First-principles data

According to rev-vdW-DF2, hexagonal close-packed Zn has an average volume per atom of 15.2 Å³ per atom. Experimentally, it has a volume of 15.21 Å³/atom (diffraction).
At the r2SCAN level, blue vitriol (CuSO₄·5H₂O) shows a heat of formation of -1.11 eV/atom. When it is measured, the formation enthalpy is -2280 kJ/mol for CuSO4(H2O)5 (triclinic).
At the LDA level, o-TbMnO₃ shows an average volume per atom of 10.6 Å³ per atom. In experiments on it, the volume is 11.43 Å³/atom (diffraction).
At the PBE0 level, KBaB₅O₉ (#14) shows a heat of formation of -2.66 eV/atom.
According to r2SCAN, Ba₂ZnWO₆ (#225) has an average volume per atom of 13.5 Å³ per atom. When Ba2ZnWO6 (Fm-3m) is measured, the volume is 13.37 Å³/atom (diffraction).
According to PET-MAD (a learned potential that was trained on r²SCAN), at its own relaxed structure and not DFT's, epsilon-Cu₃Sn (#63) has an average volume per atom of 14.0 Å³ per atom. Experimentally, Cu3Sn (Cmcm) has a volume of 14.29 Å³/atom (293 K, diffraction).
At the r²SCAN0 level, antiperovskite Fe₄N shows a net magnetization of 2.29 μ_B/atom. Measurements on it find a saturation moment per atom of 1.78 μB (0 K, absolute saturation).
According to HSEsol, β-Ga₂O₃ has a calculated minimum direct band gap of 4.29 eV. In the lab, Ga2O3 (C2/m) shows a smallest direct gap of 4.9 eV (β, ARPES).